Formula; Symmetry; Case; Method; Remark; Result; expt.
Ti₃GaC₂ MAX phase; -; -; LAK; -; N(E) within ~0.4 eV of EF 0.275 states/eV per atom; -
Rb4LiI5; R-3m; -; DFT-HSE06; -; calculated E_gap 4.62 eV; -
bismuth monotelluride (BiTe); Fm-3m, cubic; -; DFT-r2SCAN; without LO-TO splitting; top zone-centre optical mode 98 cm-1; BiTe (P-3m1): highest zone-centre phonon 128 cm⁻¹ (film, Raman at room temperature)
Mg₂Pb₅Se₂Te₅; R3m, rhombohedral; -; DFT-PBEsol; -; volume 38.5 Å³ per atom; -
WHf3Se8; P-6m2; on the lattice of WHf3S8; r2SCAN+rVV10; -; "average nearest-neighbor distance ⟨dNN⟩ 2.598 angstrom; mean distance d_avg of the 3 nearest atoms from the Se site 2.599 angstrom"; -
Ba₂ScO₃F; P4/nmm, tetragonal; at the lattice parameters of Ba₂YO₃F; AM05; -; calculated E_gap 3.84 eV; -
InTaSe4; P2/c; -; DFT-HSE06; -; ΔHf -0.59 eV atom⁻¹; -
AgAlSeTe; I2₁2₁2₁, orthorhombic; -; PET-MAD-S 1.6 (machine-learned potential); -; volume 27.6 Å³ per atom; -
nickel germanide (Ni₇Ge); Fm-3m, cubic; +3.6% equibiaxial strain in (001); optB88-vdW; -; magnetic moment 0.30 μB/atom; -
HfVS2Se2; C2/m; -; DFT-HSE06; doubtful: it includes the strain energy of another functional's geometry; ΔHf -1.25 eV atom⁻¹; -
ordered ZnS₀.₇₅Se₀.₂₅; Pmm2, orthorhombic; -; PET-MAD-S 1.6 (machine-learned potential); without LO-TO splitting; top zone-centre optical mode 327 cm-1; -
ordered AlP₀.₄Sb₀.₄As₀.₂; P1, triclinic; -; DFT-r2SCAN; -; ΔHf -0.50 eV atom⁻¹; -
potassium rubidium sulfide (KRbS); P6₃/mmc, hexagonal; -; MS2; -; calculated E_gap 2.43 eV; -
lanthanum lutetium yttrium oxide (LaLuY₂O₆); Pm, monoclinic; -; DFT-r2SCAN; doubtful; hole effective mass mh* harmonically averaged over directions 1.210 m_0; -
PdRuF6; R-3; -1% biaxial strain in the (0001) plane; DFT-r2SCAN; -; volume 12.8 Å³ per atom; -
LaNiGe₂Sn; I4mm, tetragonal; -; DFT-PBEsol; -; incompressibility 93 GPa; -
intermetallic LiNi₂Au₉; P-3m1, trigonal; -; DFT-r2SCAN; -; ΔHf -0.06 eV atom⁻¹; -
LiCd2GaS4; I-42m; -3% biaxial strain in the (001) plane; DFT-r2SCAN; without LO-TO splitting; top zone-centre optical mode 369 cm-1; -
LaPtSi; I41md; -; MACE-MPA-0 (machine-learned potential); -; softest optical mode frequency at q = 0 (negative if unstable) 59.27 cm-1; -
Mg₃Mn₃Se₄Te₂; P3m1, trigonal; +1% equibiaxial strain in (0001); DFT-PBEsol; "not the ground state; without LO-TO splitting"; top zone-centre optical mode 286 cm-1; -
ordered Sn₀.₅Ge₀.₅S₀.₇₅Se₀.₂₅; Cm, monoclinic; -; PET-OMat-S (machine-learned potential); without LO-TO splitting; top zone-centre optical mode 235 cm-1; -
Rb2SrCd2S4; C2/m; -; DFT-r2SCAN; -; volume 29.0 Å³ per atom; -
Rb2KTlI4; P2/m; -1.2% uniaxial strain along [100]; DFT-HSE06; -; calculated Eg (direct) 4.299 eV; -
ordered In₀.₈Ga₀.₂P₀.₈As₀.₂; I-4m2, tetragonal; pressure: 1 GPa; PET-OMat-S (machine-learned potential); without LO-TO splitting; top zone-centre optical mode 331 cm-1; -